{"compound": "hexagonal NbRu3", "space_group": "#194", "method": "r²SCAN", "computed band gap [eV]": 0.00, "experiment": "NbRu3 (phase not stated): band gap = 0 eV (a metal, no gap)"}
{"compound": "tetragonal Mg2SiGeBi4", "space_group": "#82", "system": "in the Mg2SiGeSb4 lattice", "method": "B1WC", "computed smallest direct gap [eV]": 0.147}
{"compound": "trigonal Sn3Sb2Se6", "space_group": "#162", "method": "r²SCAN", "lattice constant a [Å]": 7.083, "lattice constant c [Å]": 7.348, "density [g/cm³]": 5.584, "mean distance to the nearest neighbour [Å]": 2.933, "mean distance from Sb to its 6 nearest neighbours [Å]": 2.903}
{"compound": "trigonal KCu3S2", "space_group": "#164", "method": "HSE06", "computed band gap [eV]": 2.38, "experiment": "KCu3S2 (C2/m): band gap = 1.46 eV (powder, UV-vis absorption)"}
{"compound": "B1 yttrium(III) nitride", "system": "uniaxial strain ε = +3% along [001]", "method": "HISS", "computed smallest direct gap [eV]": 2.099, "energy relative to the unstrained cell [meV/atom]": 11.05, "uniaxial stress, positive in tension [GPa]": 7.732, "experiment": "unstrained YN (Fm-3m): smallest direct gap = 1.45 eV (powder, optical absorption edge)"}
{"compound": "tetragonal ZrHf2W", "space_group": "#123", "method": "GGA-PBEsol", "elastic constant C13 [GPa]": 102.0, "elastic constant C33 [GPa]": 150.0, "elastic constant C44 [GPa]": 54.04, "Drude plasma energy (mean over directions) [eV]": 5.774, "Drude plasma energy (in the basal plane) [eV]": 6.330, "Drude plasma energy (along c) [eV]": 4.457}
{"compound": "LaPdZnGe2", "space_group": "I-4m2", "system": "-1% biaxial strain in the (110) plane", "method": "r²SCAN", "volume [Å³/atom]": 19.1}
{"compound": "rhombohedral Mo2SSeTe2", "space_group": "#160", "method": "HISS", "computed smallest direct gap [eV]": 1.173}
{"compound": "orthorhombic InGa3Al2P6", "space_group": "#25", "method": "GFN1-xTB (tight binding)", "remark": "without LO-TO splitting", "highest zone-center phonon frequency [cm-1]": 400}
{"compound": "LaLu2Ga2", "space_group": "I4/mmm", "method": "PET-OMat-S (machine-learned potential)", "volume [Å³/atom]": 26.4}
{"compound": "orthorhombic BaCaCdAg", "space_group": "#38", "method": "vdW-DF2", "remark": "doubtful: it includes the strain energy of another functional's geometry", "formation energy [eV/atom]": -0.38}
{"compound": "orthorhombic Ca2In2I5Cl", "space_group": "#38", "method": "DD-PBE0", "computed band gap [eV]": 4.15}
{"compound": "orthorhombic MgCuZn2O4", "space_group": "#25", "method": "r2SCAN-L", "computed band gap [eV]": 0.59}
{"compound": "C2H3AgClN", "space_group": "P21/m", "system": "at 6 GPa", "method": "r2SCAN+D3(BJ)", "computed smallest direct gap [eV]": 3.117}
{"compound": "Ag2CuRu", "space_group": "I-4m2", "method": "HSE06", "computed band gap [eV]": 0.00}
{"compound": "L21 MnRh2Sb", "method": "PBEsol+SOC", "density of states within about 0.2 eV of the Fermi level [states/eV per atom]": 0.981, "largest spin moment on one atom [μB]": 3.780, "largest orbital moment on one atom, in size [μB]": 0.026}
{"compound": "NbSnS2Se2", "space_group": "P-3m1", "system": "-1.2% biaxial strain in the (0001) plane", "method": "HSE06+D3(BJ)", "remark": "without LO-TO splitting", "highest zone-center phonon frequency [cm-1]": 392}
{"compound": "rhombohedral MnVF6", "space_group": "#148", "method": "r²SCAN", "remark": "doubtful: two programs disagree under PBEsol", "lattice constant a [Å]": 5.040, "lattice constant c [Å]": 13.64}
{"compound": "orthorhombic YNiB2", "space_group": "#38", "system": "P = 2 GPa", "method": "HISS", "volume [Å³/atom]": 13.3}
{"compound": "TiPtGe", "space_group": "P-6m2", "method": "GGA-PBEsol", "elastic Debye temperature [K]": 334.5}
{"compound": "tetragonal LaYCu2", "space_group": "#123", "method": "LDA", "remark": "doubtful", "mean Fermi velocity [10⁵ m/s]": 4.136}
{"compound": "tetragonal ScMnNi2", "space_group": "#123", "method": "revTPSS", "net magnetic moment [μB/atom]": 1.02}
{"compound": "AgKH2", "space_group": "R3m", "method": "LDA", "remark": "without LO-TO splitting", "highest zone-center phonon frequency [cm-1]": 1078}
{"compound": "orthorhombic In2Al3Sb5", "space_group": "#44", "method": "GGA-PBEsol", "remark": "doubtful", "mean electronic relative permittivity": 13.92, "mean lattice thermal conductivity at 300 K [W/(m K)]": 11.96, "mean lattice thermal conductivity at 300 K with a single isotope of each element [W/(m K)]": 12.02, "long-wavelength refractive index (mean over directions)": 3.731}
{"compound": "CrFeB8", "space_group": "P2/m", "method": "SOGGA", "formation energy [eV/atom]": -0.32}
{"compound": "AlB2-type TaB2", "space_group": "P6/mmm", "system": "-3% uniaxial strain along [11-20]", "method": "HSE06", "volume [Å³/atom]": 8.9, "experiment": "unstrained TaB2 (P6/mmm): volume = 8.81 Å³/atom (diffraction)"}
{"compound": "tetragonal AgCuZnSiSe4", "space_group": "#82", "method": "HSE12", "mean electron effective mass [m_e]": 0.16}
{"compound": "tetragonal Li2TlPO4", "space_group": "#121", "system": "uniaxial strain ε = -1% along [100]", "method": "r²SCAN", "lowest optical phonon at the zone centre (negative if imaginary) [cm⁻¹]": 49.48}
{"compound": "LaAgO3", "space_group": "Ama2", "method": "r²SCAN", "formation energy [eV/atom]": -1.99}
{"compound": "rhombohedral vanadium diboride", "space_group": "#166", "system": "in the WB2 lattice", "method": "GGA-PBEsol", "density of states within about 0.2 eV of the Fermi level [states/eV per atom]": 0.549, "mean Fermi velocity [10⁵ m/s]": 3.957}
{"compound": "trigonal Sn2Cd4SeTe5", "space_group": "#156", "method": "rev-vdW-DF2", "volume [Å³/atom]": 29.5}
{"compound": "orthorhombic V5W3", "space_group": "#65", "method": "HSEsol", "density of states within about 0.2 eV of the Fermi level [states/eV per atom]": 0.956}